Calculated properties

Crystal & Symmetry & System & expt. & Theory & Remark & V/N [A^3/atom] \\
\hline
Al2 Ba3 In4 & C2/m & pressure: 1.5 GPa & - & PBEsol & - & 29.8 \\
γ-WO$_3$ & - & - & volume = 13.22 Å³/atom (diffraction) & PBEsol & - & 13.7 \\
Cs2 P1 Sb1 Zn2 & Pmmn & - & - & PET-OMAD-S (machine-learned potential) & - & 31.2 \\
C9H7As3 & P-1 & at 4 GPa & - & r2SCAN+D3(BJ) & - & 10.7 \\
Au2 Ge1 S4 Sr1 & I222 & - & - & SevenNet-l3i5 (machine-learned potential) & doubtful: it relaxed to a cell whose proportions differ from the given one's by over 8% & 25.7 \\
Co3 Cu2 Fe3 & Cmmm & - & - & PET-OMat-S (machine-learned potential) & - & 11.4 \\
N & C222$_1$ & pressure: 0.5 GPa & - & rev-vdW-DF2 & - & 18.7 \\
La3 Ni2 S6 & I4/mmm & -2.4% biaxial strain parallel to (001) & - & r2SCAN+rVV10+SOC & - & 21.0 \\
K1 Se2 Y1 & R$\bar{3}$m & - & - & MACE-MPA-0 (machine-learned potential) & - & 29.8 \\
Co1 Rh1 V2 & P4/mmm & - & - & PBEsol & - & 12.2 \\
C4H11NO2 & P21/c & at 1.5 GPa & C4H11NO2 (P21/c) at ambient pressure: volume = 7.95 Å³/atom (200 K, diffraction) & r2SCAN+D3(BJ) & - & 6.9 \\
B1 Nb1 Se1 & R$\bar{3}$m & - & - & rVV10 & - & 15.4 \\
C$_{12}$H$_{12}$O$_4$ & C2/m & pressure: 3 GPa & C12H12O4 (C2/m) at ambient pressure: volume = 9.20 Å³/atom (293 K, diffraction) & r2SCAN+D3(BJ) & - & 7.5 \\
Ag1 Cu1 Sn6 & R$\bar{3}$ & - & - & r2SCAN & - & 24.6 \\
Ir1 Ta4 Zn3 & Pmmm & - & - & PET-MAD-S 1.6 (machine-learned potential) & - & 15.7 \\
Ba3Ni2O6 & I4/mmm & -2.4% biaxial strain in the (100) plane & - & MACE-MPA-0 (machine-learned potential) & - & 15.5 \\
Ca1 Ge1 Ir1 Sn1 & Cmc2$_1$ & pressure: 2 GPa & - & HISS & - & 19.7 \\
Sc3InO & Pm-3m & - & - & LAK & - & 18.3 \\
Ce2 Ir3 Pd1 Si4 & P$\bar{4}$m2 & pressure: 7.5 GPa & - & PET-OMat-S (machine-learned potential) & - & 16.6 \\
Ru1 Sc6 Te2 & P$\bar{6}$2m & - & - & PBEsol & - & 21.3 \\
BaLuCuCoO5 & P4mm & - & - & LDA & doubtful & 11.4 \\
Co3 Ir1 Ni1 & Imm2 & -1% biaxial strain parallel to (010) & - & PBEsol & - & 11.1 \\
Cr1 K1 O8 S2 & P$\bar{3}$ & - & - & OFR2 & - & 12.8 \\
Mn1 Pd6 Zr1 & P4/mmm & - & - & PET-OMat-S (machine-learned potential) & - & 15.7 \\